{"formula": "rhombohedral Ga₄NP₃", "sg": "R3m, #160", "xc": "PET-MAD-S 1.6 (machine-learned potential)", "volume [Å3/atom]": 18}
{"formula": "trigonal NiPd₂RuSi₂", "sg": "P3m1, #156", "xc": "PBEsol", "volume [Å3/atom]": 13}
{"formula": "W2MoNbSe8", "sg": "P3m1", "case": "at 4 GPa", "xc": "GFN1-xTB (tight binding)", "volume [Å3/atom]": 18}
{"formula": "h-ScN", "measured": "ScN (Fm-3m): volume = 11.46 Å³/atom (diffraction)", "xc": "PET-MAD-S 1.6 (machine-learned potential)", "volume [Å3/atom]": 13}